Computed values

monoclinic BaGa2Si2O8 in C2/c by r2SCAN => ΔH_f -2.78 eV/atom
colquiriite LiCAF by B3LYP => ΔH_f -3.92 eV/atom
tetragonal thallium indium diselenide in I4/mcm by PBE => ΔH_f -0.53 eV/atom
orthorhombic Th2S3 (thorium sesquisulfide) in Pnma by RPBE => ΔH_f -1.87 eV/atom; vs experimental value: formation enthalpy -262 kcal/mol (298 K)
Pt2B in P63/mmc by MACE-MPA-0 (a learned potential that was trained on PBE), at its own relaxed structure and not DFT's => ΔH_f -0.20 eV/atom
Hf2InC MAX phase in P63/mmc by HSEsol => ΔH_f -0.85 eV/atom
orthorhombic CsYCdSe3 in Cmcm by HSE06 => ΔH_f -1.56 eV/atom
rock-salt LaS in Fm-3m by LDA => ΔH_f -2.29 eV/atom; vs experimental value: formation enthalpy -2.36 eV/atom (298 K, thermochemical tables)
2-manganese tetraphosphide by OFR2 => ΔH_f -0.41 eV/atom
C15 ZrZn2 in Fd-3m by PBEsol => ΔH_f -0.33 eV/atom; vs experimental value: formation enthalpy -148 kJ/mol (298 K)
monoclinic WCl4 (tungsten tetrachloride) in C2/m by vdW-DF2 => ΔH_f -1.10 eV/atom; vs experimental value: formation enthalpy -443 kJ/mol (298 K)
cubic europium(II) fluoride by r2SCAN0 => ΔH_f -4.21 eV/atom; vs experimental value: formation enthalpy -1188 kJ/mol (298 K, Knudsen effusion with gas dissociation energy)
3R-copper gallium oxide by PBE => ΔH_f -1.30 eV/atom
orthorhombic Cs2HgSn3S8 in P212121 by r2SCAN+D4 => ΔH_f -0.74 eV/atom
tetragonal KIO4 (potassium periodate) in I41/a by PBE+D3 => ΔH_f -0.75 eV/atom; vs experimental value: formation enthalpy -467.23 kJ/mol, or -0.80709 eV/atom (298 K)
CdI2-type TiCl2 in P-3m1 by vdW-DF-cx => ΔH_f -1.63 eV/atom; vs experimental value: formation enthalpy -515.5 kJ/mol (assessment of solution and chlorination calorimetry)
C40 CrSi2 in P6222 by r2SCAN+D4 => ΔH_f -0.30 eV/atom; vs experimental value: formation enthalpy -23.1 kcal/mol (298 K)
orthorhombic bismuth niobate by r2SCANh => ΔH_f -2.30 eV/atom
L21 Co2FeSi by vdW-DF2 => ΔH_f -0.15 eV/atom; vs experimental value: formation enthalpy -154 kJ/mol (powder, 298 K, high-temperature direct synthesis calorimetry)
cubic zirconium tungstate in P213 by BEEF-vdW => ΔH_f -2.52 eV/atom
tetragonal Cr5Ge3 in I4/mcm by revPBE+D3 => ΔH_f -0.08 eV/atom
hexagonal PbTaSe2 in P-6m2 by HSE06, corrected for spin-orbit coupling => ΔH_f -0.76 eV/atom
cubic Tb3Fe5O12 (terbium iron garnet) in Ia-3d by revTPSS => ΔH_f -2.18 eV/atom
hexagonal Ta4AlC3 in P63/mmc by HSEsol => ΔH_f -0.66 eV/atom
tetragonal ThOS (thorium oxysulfide) in P4/nmm by MS2 => ΔH_f -3.13 eV/atom
2H-aluminum nitride by HSE06+D3 => ΔH_f -1.59 eV/atom; vs experimental value: formation enthalpy -318 kJ/mol, or -1.648 eV/atom (298.15 K)
trigonal Rb2ZrF6 (rubidium hexafluorozirconate) in P-3m1 by revPBE => ΔH_f -3.32 eV/atom
vacancy-ordered double perovskite Cs2SnBr6 in Fm-3m by vdW-DF-cx => ΔH_f -1.30 eV/atom
hexagonal Lu5In3 in P63/mcm by BEEF-vdW => ΔH_f -0.29 eV/atom
Hg7InS6Cl5 in P-1 by rVV10 => ΔH_f -0.50 eV/atom
perovskite potassium zinc fluoride by r2SCAN => ΔH_f -2.84 eV/atom
tetragonal bismuth oxychloride in P4/nmm by RPBE (remark: it relaxed far from the starting structure) => ΔH_f -1.14 eV/atom; vs experimental value: formation enthalpy -369 kJ/mol (tetragonal)